Task: estimate the r²SCAN+D3(BJ)-ATM result for a neutral strontium interstitial (Sr_i) in strontium orthogermanate [I4/mmm, no. 139] (35-atom supercell, referenced to the pure elements).
Answer: formation energy 5.85 eV

Task: estimate the r²SCAN-L result for a neutral bismuth-on-lanthanum antisite defect (BiLa) (next to 2 Bi, 8 La and 2 Sn) in La6SnBi [P4/mmm, no. 123] (32-atom supercell, referenced to the pure elements) (remark: doubtful: it includes the strain energy of another functional's geometry).
Answer: formation energy -1.06 eV

Q: What does r2SCAN give for Te substituting for Se in IrGeSe [P-1] (1 in 12)?
A: The lattice constant a is 6.172 Å, the lattice constant b is 6.184 Å, the lattice constant c is 6.282 Å, the mean distance from the doped site to its 4 nearest neighbours is 2.623 Å and the change in volume per atom is 1.053 %.

Q: What does PBEsol give for neutral hydrogen at an interstitial site (H_i) in RbTlS [R3m, no. 160] (36-atom supercell, referenced to the pure elements)?
A: The formation energy is 1.27 eV.

Task: estimate the PBEsol result for a neutral S vacancy (site 1 of 8) in a sheet of PtSnNb2S8 (36-atom cell, from the pure elements).
Answer: formation energy 1.68 eV

Q: What does v2-sregTM give for lithium cyanide [Pnma, no. 62] (remark: doubtful)?
A: The hole mass (harmonic mean over directions) is 5.909 m_e.

Task: estimate the BEEF-vdW result for CaNi4O8 [R-3m] (remark: doubtful: the moment doesn't fit the electron count, so bands are partly filled on this k-mesh).
Answer: largest spin moment on one atom 1.450 μB

Q: What does r2SCAN give for Rb5Hg19 [I4/m, no. 87]?
A: The formation energy is -0.24 eV/atom.

Task: estimate the r2SCAN result for substitutional silver on the rhodium site (AgRh) (4-fold site) in La2Rh3CuAl4 [P-4m2, no. 115] (substitution level 1/12).
Answer: density of states within about 0.4 eV of the Fermi level 0.689 states/eV per atom

Q: What does LDA give for the (110) surface of NiSbTe [P213, no. 198] (film thickness 8.9 Å)?
A: The computed band gap is 0.00 eV.

Q: What does PET-OMat-S+D3(BJ) (machine-learned potential) give for yttrium vanadate [I41/amd, no. 141]?
A: The elastic constant C44 is 41.96 GPa, the Poisson's ratio (Hill average) is 0.337, the longitudinal speed of sound in a polycrystal is 6.844 km/s, the transverse speed of sound in a polycrystal is 3.391 km/s and the elastic Debye temperature is 475.9 K.
In the lab, it shows a C44 of 48.2 GPa (zircon, 300 K, ultrasonic). In the lab, YVO4 (I41/amd) shows a Poisson's ratio of 0.33 (single crystal, Nd-doped).

Q: What does MACE-MPA-0 (machine-learned potential) give for MgHfBi [I4/mmm]?
A: The elastic constant C44 is 12.97 GPa and the Poisson's ratio (Hill average) is 0.347.